Computed values

compound, space group, system, functional, shear modulus [GPa], E [GPa], expt.
Hg5In2S8, No. 119, -, DFT-r2SCAN, 15, 41, -
TlAsO3, No. 148, -, DFT-r2SCAN, 23, 55, -
ZrTi3N, No. 221, -, DFT-r2SCAN, 69, 181, -
Er2Mo3Si4, No. 14, -, DFT-r2SCAN, 108, 267, -
Li2CdGe, Fm-3m, -, r2SCAN+rVV10, 18, 48, -
KGeAs, No. 186, -, DFT-r2SCAN, 24, 58, -
KCu7S4, No. 1, -, DFT-r2SCAN, 21, 57, -
Cu3SI, No. 62, -, r2SCAN+rVV10, 21, 57, -
η′-Cu6Sn5, -, -, DFT-r2SCAN, 44, 113, "shear modulus = 32.68 GPa (293 K, from Young's modulus and Poisson's ratio measured in compression), Young's modulus = 85.56 GPa (293 K, static compression test)"
NaSc4S5, No. 71, -, DFT-r2SCAN, 57, 142, -
Na2Ga2S3, C2/m, -, r2SCAN+rVV10, 27, 65, -
Al7ZrTa16O48, Fmmm, -, DFT-r2SCAN, 122, 316, -
Cu3Au-type MnPt3, -, -, DFT-r2SCAN, 94, 247, -
DyZnPO, R-3m, -, DFT-r2SCAN, 63, 160, -
Ni6InTe2, No. 119, -, r2SCAN+rVV10, 37, 101, -
Ta5Ge2As, No. 140, -, DFT-r2SCAN, 106, 274, -
B20 nickel monosilicide, No. 198, -, DFT-PBEsol, 46, 128, NiSi (Pnma): Young's modulus = 132 GPa (average for polycrystalline thin film)
HfFe3, No. 194, -, DFT-r2SCAN, 91, 230, -
La2Ni9Sb, No. 65, -, DFT-r2SCAN, 60, 157, -
AlGeTe3, P-31m, -, r2SCAN+rVV10, 17, 42, -
Cu2CoSiO5, C2/m, -, r2SCAN+U, 44, 118, -
P2S7, No. 14, -, r2SCAN+rVV10, 7, 17, -
Ca2Cu12Zn5, No. 166, -, DFT-r2SCAN, 41, 109, -
Cu4Hg8Ga3IrS16, I-4, -, DFT-r2SCAN, 18, 51, -
Ba2P2TeO9, P-1, -, DFT-r2SCAN, 27, 68, -
Fe4AlGe, No. 156, nonmagnetic calculation, DFT-r2SCAN, 125, 319, -
Ca3N2, C2/m, -, r2SCAN+rVV10, 36, 94, -
La2ZnTiO6, P21/c, -, DFT-r2SCAN, 76, 197, -
LaAl2Si2, No. 164, -, DFT-r2SCAN, 43, 109, -
MgCu5Ga7, Imm2, -, DFT-r2SCAN, 41, 108, -
rhombohedral sodium niobium oxide, No. 161, -, DFT-r2SCAN, 53, 138, -
Ti2FeRu4RhB2, P4/mbm, -, DFT-r2SCAN, 133, 341, -